r²SCAN+D3(BJ) run on Ga1 N5 O14 (I-4), biaxial ε∥ = +1.5%, (001) plane finished: volume = 12.3 Å³/atom; vs experiment: unstrained Ga1 N5 O14 (C2): volume 12.78 Å³/atom (173 K, diffraction)
LDA run on B3 Ga1 N2 P2 (Imm2), biaxial ε∥ = +0.8%, (010) plane finished: volume = 13.9 Å³/atom
r2SCAN run on YCl3, sheet, +1.5% biaxial strain in its plane finished: energy relative to the unstrained cell = 0.717 meV/atom, mean in-plane stress, positive in tension = 0.391 N/m
HSEsol run on bismuth(III) chloride (Pm-3m) finished: calculated band gap = 1.55 eV
PBEsol run on B2 Fe1 Mn1 (P21/m) finished: volume = 7.9 Å³/atom
PBEsol run on Mg3Ag4In (R-3m), -0.5% biaxial strain in the (0001) plane finished: density of states within about 0.2 eV of the Fermi level = 0.249 states/eV per atom, energy relative to the unstrained cell = 0.538 meV/atom, mean in-plane stress, positive in tension = -0.916 GPa
r²SCANh run on ZnCr2O4 (Fd-3m), +2.4% biaxial strain in the (001) plane (remark: not the ground state; doubtful: it includes the strain energy of another functional's geometry) finished: energy relative to the unstrained cell = 8.483 meV/atom
PBE run on Al1 Ga1 In2 O6 (R3), biaxial ε∥ = +1.6%, (0001) plane finished: volume = 11.2 Å³/atom
RPBE run on rock salt silver monochloride, biaxial ε∥ = -3%, (110) plane finished: calculated smallest direct gap = 2.780 eV; vs experiment: unstrained AgCl (Fm-3m): smallest direct gap 5.1 eV (roughly, at an unstated temperature, from the absorption edge)
PBE run on Ba1 Ca1 Mo1 O8 W1 (I-4) (remark: doubtful: it includes the strain energy of another functional's geometry) finished: formation energy = -2.59 eV/atom
PET-MAD-S 1.6 (machine-learned potential) run on α-Ta2C (P-3m1), -1.2% biaxial strain in the (0001) plane finished: volume = 13.6 Å³/atom; vs experiment: unstrained Ta2C (P-3m1): volume 13.77 Å³/atom (293 K, diffraction)
PBEsol run on N8 Si1 Zr5 (R-3m) finished: volume = 12.6 Å³/atom
r2SCAN run on C1 Mo1 Si1 Ta1 (R3m) finished: volume = 13.6 Å³/atom
PBE+rVV10L run on Ge1 Sn1 (P3m1), under uniaxial strain of -3.6% in the [0001] direction finished: density of states within about 0.2 eV of the Fermi level = 0.116 states/eV per atom
LDA run on Cd1 Mo1 O6 Te1, 2D slab, under an in-plane biaxial strain of +0.5% finished: energy relative to the unstrained cell = 0.282 meV/atom, mean in-plane stress, positive in tension = 0.853 N/m
SevenNet-0 (machine-learned potential) run on Fe2Co3Ni3 (Pmmm), +4.5% biaxial strain in the (001) plane finished: volume = 11.2 Å³/atom